PBEsol gives Ti3Se4 [C2/m, #12] ([001]–[010] shear strain: +1.5%) a net magnetic moment of 0.00 μB per atom. PBE+D3 predicts that BiSb3Se3Te3 [R3m] (+1.6% uniaxial strain along [100]) has a calculated smallest direct gap of 0.155 eV. PBEsol predicts that MgZnO2 [P3m1, #156] (ε_biax = -2% in the (10-10) plane) has a mean electron effective mass of 0.30 electron masses. rev-vdW-DF2 predicts that CrN [P-6m2, #187] has a volume of 8.0 Å³ per atom. Experimentally, CrN (Fm-3m) has a volume of 8.92 Å³/atom (diffraction). LDA predicts that TiS2 [P-3m1, #164] has a volume of 17.3 Å³ per atom. Experiment gives TiS2 (P-3m1) a volume of 19.14 Å³/atom (diffraction). PBE gives AsRuO3 [R3m] (+0.8% biaxial strain in the (0001) plane) a density of states within about 0.2 eV of the Fermi level of 0.613 states/eV per atom. rVV10 gives CoNi2Si6 [P-3m1] a density of states within about 0.2 eV of the Fermi level of 0.225 states/eV per atom. MACE-MPA-0 (machine-learned potential) gives Sc2InAlO6 [R3] a lowest optical phonon at the zone centre (negative if imaginary) of 165.3 cm⁻¹. LDA gives Nb7Co6 μ phase (+1.5% equibiaxial strain in (0001), other strain components zero) a density of states within about 0.4 eV of the Fermi level of 1.163 states/eV per atom. revTPSS gives Nb4AlC3 MAX phase a volume of 12.8 Å³ per atom. revPBE predicts that CaF2-type NiSi2 (uniaxial strain ε = -3% along [001]) has a lowest optical phonon at the zone centre (negative if imaginary) of 298.8 cm⁻¹. EAM (force field) predicts that α-Zr (remark: without LO-TO splitting) has a highest zone-center phonon frequency of 200 cm⁻¹. PBEsol predicts that Ge2SnSe2Te [Imm2, #44] ([001]–[100] shear strain: +3%) has an energy relative to the unstrained cell of 3.381 meV/atom and a shear stress of 1.526 GPa. PBEsol predicts that Si [C2/m, #12] (ε_biax = +1.6% in the (001) plane) (remark: without LO-TO splitting) has a highest zone-center phonon frequency of 524 cm⁻¹. As measured, unstrained Si (diamond cubic, Fd-3m) has a highest zone-centre phonon of 520 cm⁻¹ (single crystal, micro-Raman). LDA predicts that BN [Fmm2, #42] has a lowest optical phonon at the zone centre (negative if imaginary) of 757.0 cm⁻¹. PBEsol predicts that TiNbSi4 [F222, #22] (uniaxial strain ε = +1.5% along [001]) (remark: doubtful) has an energy relative to the unstrained cell of 4.060 meV/atom. PBEsol gives ZnSO4 [F-43m, #216] (at 4.5 GPa) a calculated band gap of 4.99 eV. PBE predicts that TaReS2Se2 [P-6m2, #187] has a density of states within about 0.2 eV of the Fermi level of 0.674 states/eV per atom, a spin polarisation near the Fermi level of 22.29 % and a largest spin moment on one atom of 0.348 μB. rev-vdW-DF2 predicts that AlB3As4 [Pmm2, #25] has a volume of 19.8 Å³ per atom. PET-OMAD-S (machine-learned potential) gives In2AlGaP4 [P3m1] a volume of 22.8 Å³ per atom. RPBE gives Mg3ZnO4 [Pm-3m, #221] a volume of 10.2 Å³ per atom. PBEsol gives ScInGa2O6 [Cm, #8] (ε_biax = +1% in the (001) plane) a lattice constant a of 12.91 Å, a lattice constant b of 3.250 Å, a lattice constant c of 6.007 Å, a density of 5.379 g/cm³, a mean distance to the nearest neighbour of 1.929 Å and a shortest distance from O to its first shell of neighbours of 1.866 Å. PBE gives BaCaRu2O6 [P4/mmm, #123] a density of 6.263 g/cm³, a mean distance to the nearest neighbour of 2.136 Å, a lattice constant a of 3.992 Å, a lattice constant c of 7.912 Å and a mean distance from the Ca site to its 12 nearest neighbours of 2.752 Å. PBE predicts that InAlSb2 [P-4m2, #115] has a mean electron effective mass of 0.04 electron masses. PBEsol predicts that Cu3Au-type La3In has a density of states within about 0.2 eV of the Fermi level of 1.308 states/eV per atom, a shear modulus (Hill average) of 21.42 GPa, a Young's modulus (Hill average) of 55.17 GPa, an elastic constant C11 of 63.55 GPa, an elastic constant C12 of 33.28 GPa and an elastic constant C44 of 27.03 GPa. PBE predicts that double perovskite Sr2AlTaO6 [Fm-3m, #225] has a density of 6.554 g/cm³, a mean distance to the nearest neighbour of 2.108 Å, a lattice constant a of 7.860 Å and a mean distance from the Al site to its 6 nearest neighbours of 1.932 Å. In the lab, it shows a = 7.795 Å (polycrystal). LDA gives GeF2 [Pnma] a calculated band gap of 4.00 eV. rigid-ion Morse (force field) predicts that Ruddlesden-Popper Sr2TiO4 (remark: without LO-TO splitting) has a highest zone-center phonon frequency of 691 cm⁻¹. Experiment gives it a highest zone-centre phonon of 578 cm⁻¹ (powder, Raman). PET-MAD-S 1.6 (machine-learned potential) predicts that B1 CsCl has a volume of 42.7 Å³ per atom. Measurements on it find a volume of 43.24 Å³/atom (diffraction). PET-OMat-S (machine-learned potential) predicts that MnFePtNi [Pmmm, #47] has a volume of 11.9 Å³ per atom. LDA predicts that Fe2Co2Ni [R3m] (remark: doubtful: it includes the strain energy of another functional's geometry) has a formation energy of 0.08 eV per atom. MACE-MPA-0 (machine-learned potential) predicts that TiCrCN [P4/mmm, #123] (remark: not the ground state) has a lowest optical phonon at the zone centre (negative if imaginary) of 90.40 cm⁻¹.